DFT results

When digallium pentatelluride (Ga2Te5) (space group P4/mcc) is calculated with HSE06, the computed energy band gap is 0.00 eV. When Ga2Te5 (I4/m) is measured, the smallest direct gap is 1.36 eV (film, optical absorption corrected for scattering).

We ran HSE06 on nitrosonium tetrafluoroborate ((NO)(BF4)) (space group Pnma) and found that its computed energy band gap is 5.12 eV.

We ran HSE06 on ErO6PaRa2 (space group C2/m) (remark: 4f levels left out) and found that its computed energy band gap is 5.44 eV.

We ran r2SCAN on K2SbZn (space group R3m) and found that its computed energy band gap is 0.00 eV.

When As2CsInZn (space group Cccm) is calculated with HSE06+D3, the computed energy band gap is 0.55 eV.

We ran r2SCAN on KNb3C2S2 (space group P63/mmc) and found that its computed energy band gap is 0.00 eV.

When BiCs2LiO3 (space group P2_13) is calculated with HSE06, the computed energy band gap is 4.19 eV.

We ran HSE06 on Al3BN4 (space group Pmn21) and found that its computed energy band gap is 5.77 eV.

When ordered Hf0.5Ti0.5O2 (space group Pca2_1) is calculated with HSE06, the computed energy band gap is 4.63 eV. In the lab, Hf0.5Ti0.5O2 (orthorhombic, Pbcn) shows an optical gap of 3.42 eV (film, annealed, indirect allowed transition, XPS Hf:Ti 0.38:0.62, optical absorption).

When Au3Ta2W (space group P4/mmm) is calculated with r2SCAN, the computed energy band gap is 0.00 eV.

When CuIr3Y2 (space group P4_332) is calculated with r2SCAN, the computed energy band gap is 0.00 eV.

We ran r2SCAN+rVV10 on Hg3As4O8 (space group P21/c) and found that its computed energy band gap is 2.86 eV.